Calculated properties

| Crystal | Symmetry | System | Method | Remark | Result | measured |
|---|---|---|---|---|---|---|
| monoclinic NaICl2 | C2/c, no. 15 | - | r2SCAN | - | lowest ω_opt(Γ) (< 0 if imaginary) 29.11 cm^-1 | - |
| cubic Pt6AuAs | Fm-3m, no. 225 | on the lattice of Pt6AuSb | r2SCAN | - | lowest ω_opt(Γ) (< 0 if imaginary) -128.0 cm^-1 | - |
| hexagonal NiSn | P63/mmc, no. 194 | on the lattice of IrSn | HSE06 | - | D(E) averaged from about 0.2 eV below to about 0.2 eV above E_F 0.400 states/eV per atom; spin polarisation in the vicinity of the Fermi level -19.71 %; highest spin moment of any atom 0.253 μ_B | - |
| tetragonal Mg2PdAg | P4/mmm, no. 123 | - | SCAN+rVV10 | - | formation energy from the elements -0.53 eV atom⁻¹ | - |
| FeC2N2S2 | P-1 | - | BEEF-vdW | - | calculated band-gap energy 0.46 eV | FeC2N2S2 (C2/m): band gap = 3.2 eV (powder, diffuse reflectance) |
| Cd4ZnSeTe4 | I-4m2 | -1.5% biaxial strain in the (001) plane | Stillinger-Weber (force field) | - | lowest ω_opt(Γ) (< 0 if imaginary) 40.60 cm^-1 | - |
| rhombohedral BiInSe2 | R-3m, no. 166 | - | mTASK | - | calculated band-gap energy 0.00 eV | - |
| tetragonal Sr2ZnSe2F2 | P-4m2, no. 115 | on the lattice of Sr2ZnTe2F2 | LDA | without LO-TO splitting | highest Γ-point phonon frequency 288 cm^-1 | - |
| rocksalt TiC | Fm-3m, no. 225 | +0.5% uniaxial strain along [110] | MS-B86bl | - | mean atomic volume 10.2 Å3/atom | unstrained TiC (Fm-3m): volume = 10.13 Å³/atom (diffraction) |
| rhombohedral C2GeSi7 | R3m, no. 160 | - | r²SCAN+rVV10 | - | calculated band-gap energy 0.00 eV | - |
| Ge3Si5 | R3m | - | Tersoff (force field) | - | lowest ω_opt(Γ) (< 0 if imaginary) 78.86 cm^-1 | - |
| monoclinic Sn5GeSi3C | Cm, no. 8 | - | PBEsol | - | D(E) averaged from about 0.4 eV below to about 0.4 eV above E_F 0.089 states/eV per atom; maximum zone-centre vibrational frequency of the computational cell 541.6 cm^-1; alloy formation enthalpy from the Imm2 parent compounds Sn5GeSi4 and Sn5GeC4 46.92 meV atom⁻¹ | - |
| Nb | Im-3m | +2% biaxial strain in the (001) plane | r2SCAN | - | resistivity–mean free path product in the basal plane 4.129 10⁻¹⁶ Ω m²; out-of-plane (c-axis) ρλ product 3.866 10⁻¹⁶ Ω m²; strain energy 9.502 meV atom⁻¹; mean in-plane stress (negative in compression) 3.656 GPa | - |
| trigonal MgTlBiCl6 | P312, no. 149 | - | rVV10+SOC | doubtful: it relaxed to a cell whose proportions differ from the given one's by over 8% | directionally averaged hole effective mass (harmonic mean) 2.171 m0; isotropic shear modulus μ (Hill approximation) 6.64 GPa; Young's modulus E in the Hill approximation 18.04 GPa; C11 41.08 GPa; C12 26.99 GPa | - |
| cubic Sr4Au4Bi3Sb | P-43m, no. 215 | - | HSE06 | - | calculated band-gap energy 0.00 eV | - |
| orthorhombic PdP2S6 | Pmna, no. 53 | - | HSE06 | - | mean atomic volume 23.2 Å3/atom | - |
| cubic TiRuPtAl | F-43m, no. 216 | - | HSE06 | doubtful: it includes the strain energy of another functional's geometry | formation energy from the elements -1.05 eV atom⁻¹ | - |
| As4Se3 | R-3m | - | vdW-DF3-opt1 | - | isotropic shear modulus μ (Hill approximation) 32.88 GPa; Young's modulus E in the Hill approximation 81.37 GPa; C11 124.0 GPa; C12 33.68 GPa; C13 34.99 GPa; C33 51.59 GPa | - |
| tetragonal MnAl2Te4 | I-42m, no. 121 | +2.25% shear strain between [001] and [110] | PET-OMat-S (machine-learned potential) | - | maximum zone-centre vibrational frequency of the computational cell 354.8 cm^-1; strain energy 0.878 meV atom⁻¹; shearing stress 0.393 GPa | - |
| hexagonal InAl3Se4 | P63mc, no. 186 | - | HSE06+D3(BJ) | - | calculated minimum direct band gap 2.476 eV; directionally averaged hole effective mass (harmonic mean) 0.413 m0; isotropic shear modulus μ (Hill approximation) 21.17 GPa; Young's modulus E in the Hill approximation 53.00 GPa; C11 95.44 GPa; C12 27.91 GPa | - |
| tetragonal Mn2FeCoAl8 | I4/mmm, no. 139 | - | PET-OMat-S (machine-learned potential) | without LO-TO splitting | highest Γ-point phonon frequency 421 cm^-1 | - |
| rhombohedral GeTe | - | +0.5% uniaxial strain along [1-100] | HLE17 | - | calculated band-gap energy 0.92 eV | unstrained GeTe (R3m): optical gap = 0.8 eV (crystalline, approximate absorption edge, probably Burstein-shifted above the true gap) |
| monoclinic Ca3CoC4 | C2/m, no. 12 | -1% biaxial strain in the (100) plane | r2SCAN | without LO-TO splitting | highest Γ-point phonon frequency 1649 cm^-1 | - |
| trigonal BaFeTeO6 | P312, no. 149 | - | r2SCAN | doubtful | lowest ω_opt(Γ) (< 0 if imaginary) -594.1 cm^-1 | - |